Calculated properties

Calculations on tetragonal ordered ZnSe0.4Te0.6 (I-4m2) (-1.5% uniaxial strain along [001]) with GGA-PBE yield a volume of 27 Å^3/atom.

With PBE+U, we obtain for orthorhombic Na2MnVF7 (Imma) a volume of 14 Å^3/atom.

With r2SCAN+D3(BJ), we obtain for BiBr3 (P6322) (-3% biaxial strain in the (0001) plane) a volume of 33 Å^3/atom. In the lab, unstrained BiBr3 (C2/m) shows a volume of 36.37 Å³/atom (diffraction).

Calculations on monoclinic GaB4As5 (Cm) with r2SCAN meta-GGA yield a volume of 15 Å^3/atom.

With GGA-PBEsol, we obtain for tetragonal BaAl2SnO6 (P4/mmm) a volume of 11 Å^3/atom.

Calculations on trigonal HgMnTe2 (P-3m1) with DFT-LDA (remark: doubtful: it relaxed to a cell whose proportions differ from the given one's by over 8%) yield a volume of 25 Å^3/atom.

Calculations on rhombohedral CuInSSe (R3m) with GGA-PBE yield a volume of 23 Å^3/atom.

With PET-OMat-S (machine-learned potential), we obtain for hexagonal ordered Ta0.4Nb0.6N (P-6m2) (+1.6% biaxial strain in the (0001) plane) a volume of 11 Å^3/atom.

With PBE+U, we obtain for rhombohedral CdV2B2O7 (R-3c) a volume of 15 Å^3/atom.

Calculations on rhombohedral ordered Sn0.4375Si0.5625 (R3m) (-1.5% biaxial strain in the (0001) plane) with GFN1-xTB (tight binding) yield a volume of 26 Å^3/atom.

Calculations on hexagonal RhCo (P-6m2) with MACE-MPA-0 (machine-learned potential) yield a volume of 13 Å^3/atom.

Calculations on Ag2AuBi (F-43m) with r2SCAN meta-GGA yield a volume of 21 Å^3/atom.

Calculations on tetragonal TiWAl2 (P4/mmm) with r2SCAN+rVV10 yield a volume of 16 Å^3/atom.

Calculations on 24R-silicon carbide (R3m) (at 8 GPa) with GGA-PBE yield a volume of 10 Å^3/atom. In the lab, SiC (24-layer polytype, R3m) at ambient pressure shows a volume of 10.37 Å³/atom (diffraction).

With PET-OMAD-S (machine-learned potential), we obtain for monoclinic In6Te7 (P21/m) a volume of 30 Å^3/atom.

Calculations on DyCuNiSb2 (P4/nmm) with GGA-PBE yield a volume of 20 Å^3/atom.

Calculations on paraelectric hexagonal YMO (-1% biaxial strain in the (10-10) plane) with GGA-PBE yield a volume of 13 Å^3/atom. Experimentally, unstrained YMnO3 (P63cm) has a volume of 12.52 Å³/atom (200 K, diffraction).

With GGA-PBEsol, we obtain for trigonal BaGeCO (P3m1) a volume of 18 Å^3/atom.

Calculations on tetragonal CrReS6 (P4/m) (at 10 GPa) with GGA-PBE yield a volume of 18 Å^3/atom.

Calculations on monoclinic ordered Nb0.5Ta0.5VO4 (Pm) (+1.5% biaxial strain in the (001) plane) with GGA-PBE yield a volume of 11 Å^3/atom.

With GGA-PBE, we obtain for monoclinic Mn2PBr (Cm) a volume of 20 Å^3/atom.

Calculations on trigonal Li2F (P-3m1) with PET-OMAD-S (machine-learned potential) yield a volume of 12 Å^3/atom.

Calculations on monoclinic Sr2ScTaO6 (C2/c) (+1.5% biaxial strain in the (001) plane) with GGA-PBEsol yield a volume of 13 Å^3/atom.

With r2SCAN meta-GGA, we obtain for tetragonal Ba2ZrRuO6 (P4/mmm) a volume of 14 Å^3/atom.